Calculated properties

Task: estimate the WC result for VMn2Si in P4/mmm (-1.5% (001) biaxial strain).
Answer: magnetic moment 0.19 μB/atom

Task: estimate the SOGGA result for Ti6C3N in C2.
Answer: calculated band gap 0.00 eV

Q: What does LDA give for Co2Al in P63/mmc?
A: The density of states within about 0.2 eV of the Fermi level is 1.757 states/eV per atom, the spin polarisation near the Fermi level is -59.17 % and the largest spin moment on one atom is 1.149 μB.

Q: What does GFN1-xTB (tight binding) give for Ge7Si in P-4m2 (uniaxially strained by -1% along [100])?
A: The lowest optical phonon at the zone centre (negative if imaginary) is 53.10 cm⁻¹.

Q: What does HSE06 give for Zr3Rh2Pt in P4/mmm (remark: doubtful)?
A: The density of states within about 0.2 eV of the Fermi level is 0.701 states/eV per atom.

Task: estimate the AM05 result for TiAu2 in I4/mmm (-0.75% (110) biaxial strain) (remark: doubtful: the smearing may have much effect on the result).
Answer: density of states within about 0.2 eV of the Fermi level 0.714 states/eV per atom, spin polarisation near the Fermi level 11.69 % and largest spin moment on one atom 0.112 μB

Task: estimate the BEEF-vdW result for Ag4Cd2SnGeS8 in Pm (P = 3 GPa).
Answer: hole mass (harmonic mean over directions) 0.414 m_e

Q: What does sX-LDA give for LiVRhTl in F-43m (using the LiTaRhTl cell parameters)?
A: The electron effective mass is 3.14 m_e.

Task: estimate the PET-OMat-S (machine-learned potential) result for FeCo2Rh in I4/mmm (remark: without LO-TO splitting).
Answer: highest zone-center phonon 243 cm-1

Task: estimate the PBEsol+D3(BJ) result for Cs2KAsF6 in Fm-3m.
Answer: volume 18.8 Å³/atom

As measured, unstrained ZrSi2 (Cmcm) has a band gap of 0 eV (metallic, no gap).
Task: estimate the SCAN result for zirconium disilicide (ZrSi2) in P6422 (using the TaSi2 cell parameters).
Answer: calculated band gap 0.00 eV

Q: What does LDA give for C4H4Br2 in P-1 (using the C4H4I2 cell parameters)?
A: The electron effective mass is 2.18 m_e.

Task: estimate the r2SCAN result for Hf3Ti3CoSeS in P-6.
Answer: bulk modulus 152 GPa

Q: What does MN12-SX give for Y4Ag4Se3STe4 in Pm?
A: The calculated band gap is 2.38 eV.

Q: What does PBEsol give for CrCu2Pd in Fm-3m (remark: not the ground state)?
A: The magnetic moment is 0.99 μB/atom.

Q: What does r²SCAN+D3(BJ) give for HgB2C8N8 in P-3m1 (P = 1 GPa) (remark: doubtful)?
A: The hole mass (harmonic mean over directions) is 3.656 m_e.

In the lab, V3O5 (C2/c) at ambient pressure shows a volume of 10.17 Å³/atom (diffraction).
Q: What does PET-OMat-S (machine-learned potential) give for oxyvanite (trivanadium pentoxide) (P = 5 GPa)?
A: The volume is 10.6 Å³/atom.

Q: What does r2SCAN give for Sr5Ge3O8 in I4mm?
A: The hole mass (harmonic mean over directions) is 1.038 m_e and the median energy of the optical transitions is 6.213 eV.

Task: estimate the r2SCAN result for V4CrMn in P4/mmm (+2.4% biaxial strain in the (100) plane).
Answer: lattice constant c 9.060 Å, density 6.747 g/cm³, mean distance to the nearest neighbour 2.510 Å, shortest distance from Cr to its first shell of neighbours 2.517 Å, longest distance from Cr to its first shell of neighbours 2.517 Å and strain normal to the (100) plane -1.488 %

Q: What does r2SCAN give for D019 WCo3 in P63/mmc (+2.4% biaxial strain in the (0001) plane)?
A: The calculated band gap is 0.00 eV.

Task: estimate the SevenNet-0 (machine-learned potential) result for TaNb5Mo6 in Immm ((100)-plane biaxial strain: +3%, cell clamped out of plane).
Answer: energy relative to the unstrained cell 42.01 meV/atom and mean in-plane stress, positive in tension 12.19 GPa

Q: What does HSE06 give for Ba2ScAl3O8 in P3?
A: The calculated smallest direct gap is 5.435 eV.

Task: estimate the r2SCAN result for Ba3CaRu2O9 in P-3m1.
Answer: formation energy -2.33 eV/atom

Q: What does r2SCAN give for Zr2PdAu3 in P4mm?
A: The density of states within about 0.2 eV of the Fermi level is 0.382 states/eV per atom.